Simulation summary

| Crystal | Symmetry | System | Functional | Remark | Result | experiment |
|---|---|---|---|---|---|---|
| GaAl₃P₄ | #215 | - | DFT (PBEsol) | doubtful: it includes the strain energy of another functional's geometry | enthalpy of mixing ΔH_mix from the F4̄3m end members AlP and GaP 2.831 meV atom⁻¹ | - |
| TlSe | #140 | (101) surface plane, slab thickness = 10.3 Å | HSE06 hybrid DFT | - | ionisation energy 5.31 eV | - |
| Mo₂W₂SeS₇ | #8 | - | HSE06 hybrid DFT | - | theoretical widest gap in the density of states around EF 1.317 eV; theoretical E_gap (HOMO-LUMO) 1.317 eV | - |
| ZnTiTe₄ | #10 | (100) surface plane, slab thickness = 17.7 Å | r2SCAN+SOC | doubtful: it includes the strain energy of another functional's geometry | surface energy σ 0.01 J/m^2 | - |
| cubic RbBH₄ | #216 | (001) surface plane, slab thickness = 10.4 Å | DFT (PBE) | - | E_vac − E_CBM 0.95 eV | - |
| SrZn3Cu2 | P6/mmm | - | PET-OMAD-S (machine-learned potential) | - | cell volume per atom 16.7 Å³/atom | - |
| In₂TeSe | #31 | Se_Te× center (site 1 of 2), 32 atoms per supercell | HSE06@PBE | - | theoretical widest gap in the density of states around EF 0.850 eV; theoretical E_gap (HOMO-LUMO) 0.850 eV | - |
| GeSi4C | P3m1 | - | rVV10 | - | density of states within about 0.4 eV of the Fermi energy 0.121 states/eV per atom | - |
| NaNO2 | Imm2 | W substituting for Na, 1 in 8 | HSE06@PBE | - | theoretical widest gap in the density of states around EF 2.002 eV; theoretical E_gap (HOMO-LUMO) 0.828 eV; total magnetization of the cell 0.999 μ_B; largest local spin magnetic moment μ_spin 0.061 μ_B | undoped NaNO2 (Imm2): optical gap 3.14 eV (293.15 K, optical absorption edge) |
| PtSnSe₄ | #13 | - | DFT-LDA | - | theoretical energy band gap 0.00 eV | - |
| Zn₂Cd₂Te₃Se | #160 | - | Stillinger-Weber (force field) | - | B0 50 GPa | - |
| B19 IrMo | - | - | PET-OMat-S (machine-learned potential) | - | E_form -0.34 eV/atom | - |
| NbYN₂S | #187 | (112̄0) surface plane, slab thickness = 5.5 Å | DFT (PBEsol) | - | ionisation energy 5.41 eV | - |
| GaInSSe | #160 | atomically thin sheet, 3 layers thick | HSE06@PBE | doubtful | ionisation energy 6.55 eV | - |
| Si₂CGe | #160 | Al_Si center (3-fold site), 12.5% Al-doped, at a (0001) biaxial strain of +0.5% (ordered structure's axes) | BLYP | - | density of states within about 0.4 eV of the Fermi energy 0.126 states/eV per atom | - |
| Mo₆Li₂P₃Cl₃ | #6 | - | PBE+D3(BJ) | - | lattice parameter a 7.998 Å; cell length b 4.383 Å; length of lattice vector c 8.173 Å; crystal density 5.165 g/cc; avg. NN distance rNN 2.500 Å; conventional unit-cell parameter β 117.7 ° | - |